Calculated properties

formula; space group; case; functional; remark; result; measured
TaSiCSn; Pmn2₁; -; DFT (PBEsol); -; formation energy from the elements 0.25 eV per atom; -
CsLiClBr; R3m; at 1.5 GPa; PET-OMat-S+D3(BJ) (machine-learned potential); -; average volume per atom 27.0 Å3/atom; -
manganese telluride MnTe; P6₃/mmc; -; DFT (PBEsol); not the ground state; largest local spin magnetic moment μ_spin 3.490 μ_B; ordered moment 4.62 μB (for Mn, at 2 K, by neutron diffraction, on a single crystal)
ScGe2SbTe5; P3m1; -0.75% biaxial strain in the (0001) plane; rev-vdW-DF2; -; average volume per atom 28.9 Å3/atom; -
Al₅PAs₂Sb₂; R3m; -; r2SCAN meta-GGA; -; "calculated density 3.728 g/cc; mean nearest-neighbour (NN) spacing 2.488 Å; lattice constant a 4.126 Å; avg. NN distance at the Al site (4 neighbors) 2.532 Å"; -
sulvanite Cu3NbS4; P-43m; +2% uniaxial strain along [001]; r2SCAN meta-GGA; without LO-TO splitting; maximum zone-center phonon frequency (no LO-TO splitting) 432 cm^-1; unstrained Cu3NbS4 (P-43m): highest zone-centre phonon 440 cm⁻¹ (infrared reflectivity)
thallium carbide Tl₄C₃; R-3m; -; DFT (PBEsol); -; formation energy from the elements 1.56 eV per atom; -
tantalum vanadium molybdenum selenide TaV₂MoSe₆; R3; -; DFT (PBEsol); doubtful: the smearing may have much effect on the result; net spin moment 0.27 μB/atom; -
B₁₂PbGe; P4/mmm; -; DFT (PBE); -; "calculated density 4.644 g/cc; mean nearest-neighbour (NN) spacing 1.886 Å; lattice constant a 4.184 Å; length of lattice vector c 8.366 Å; avg. NN distance at the Ge site (24 neighbors) 3.063 Å"; -
SnSiO₄; Pmma; 6 GPa; GLLB-SC; -; electron effective mass 0.66 m₀; -
CdHgSe2; P3m1; +1% biaxial strain in the (0001) plane; DFT (PBE); -; "E(ε) − E(0) 1.375 meV atom⁻¹; mean in-plane stress σ∥ (positive = tensile) 0.738 GPa"; -
barium zirconium titanium oxide Ba₃ZrTi₂O₉; P4mm; +2.25% (001) biaxial strain; r2SCAN meta-GGA; -; computed band gap 2.06 eV; -
In₂TeP; R-3m; -; DFT (PBEsol); -; "DOS near EF (about ±0.2 eV) 0.218 states/eV per atom; average vF 11.25 10⁵ m/s"; -
In₄PAs₃; R3m; +4.5% (0001) biaxial strain; DFT (PBEsol); -; strain perpendicular to the (0001) plane -2.568 %; -
rock-salt SnTe; Fm-3m; -1% biaxial strain in the (001) plane; DFT-LDA; -; wavenumber of the lowest-lying optical phonon at the Brillouin zone centre (negative if imaginary) 34.92 cm^-1; -
cubic Rb₂SiF₆; Fm-3m; uniaxial [001] strain of +1%, laterally clamped; PET-OMAD-S (machine-learned potential); -; "E(ε) − E(0) 0.150 meV atom⁻¹; uniaxial stress (tension positive) 0.291 GPa"; -